Calculated properties

Mn3Sn2Se2 in R-3m, spins ferromagnetic / HSE06 hybrid DFT / maximum local spin moment: 3.490 Bohr magnetons
orthorhombic ZnSnP<sub>14</sub> in Pnma, #62, -1.5% uniaxial deformation along [010] / r2SCAN0 / calculated lowest direct band-gap energy E<sub>dir</sub>: 2.724 eV [measured: unstrained ZnSnP14 (Pnma): band gap = 1.6 eV]
tetragonal Pt<sub>4</sub>Ag<sub>3</sub> in I4/mmm, #139 / DFT (PBEsol) / cell volume per atom: 15.6 Å³/atom
rhombohedral LuGaB<sub>2</sub>O<sub>6</sub> in R-3, #148, ε<sub>biax</sub> = -3% in the (0001) plane / SevenNet-0 (machine-learned potential) / E<sub>strain</sub>: 20.53 meV atom⁻¹ / avg. in-plane stress (+ = tension): -11.19 GPa
KLiCrO4 in I-4, -1% biaxial strain in the (001) plane / HSE06 hybrid DFT / cell volume per atom: 17.5 Å³/atom [measured: unstrained KLiCrO4 (Pna21): volume = 15.01 Å³/atom (diffraction)]
orthorhombic MnGe<sub>4</sub>Se<sub>5</sub> in Immm, #71 / r2SCAN meta-GGA / heat of formation: -0.28 eV per atom
D022 VPd<sub>3</sub> / DFT (PBEsol) / electronic density of states near the Fermi level (within about 0.2 eV): 0.835 states/eV per atom / Fermi-surface average of v<sub>F</sub>: 2.907 10⁵ m/s / spin polarization P close to the Fermi level: 21.11 % / maximum local spin moment: 0.348 Bohr magnetons
monoclinic CaV<sub>2</sub>O<sub>6</sub> (calcium metavanadate) in C2/m, #12, -1% uniaxial deformation along [010] / r2SCAN meta-GGA / calculated band gap: 3.16 eV